How well do first-principles methods describe MgCl2 (R-3m)?

Formation energy. Calculations give -2.128 eV/atom with HSE06+D3. Experiment gives -641.7 kJ/mol, or -2.217 eV/atom (formation enthalpy, 298 K, reviewed thermochemical data), -153.28 kcal/mol, or -2.2156 eV/atom (formation enthalpy, chloromagnesite), -641.3 kJ/mol, or -2.216 eV/atom (formation enthalpy, hexagonal, 298 K) and -641.83 kJ/mol, or -2.2174 eV/atom (formation enthalpy, 298 K).

Volume. Calculations give 21.52 Å³/atom with HSE06+D3. In the lab it is 21.88 Å³/atom (diffraction).

Density. Calculations give 2.45 g/cm³ with HSE06+D3. In the lab it is 2.33 g/cm³ (given as specific gravity).

Band gap. Calculations give 7.06 eV with HSE06+D3. Experiment gives 7.5 eV (estimated from Cl K X-ray emission and absorption spectra).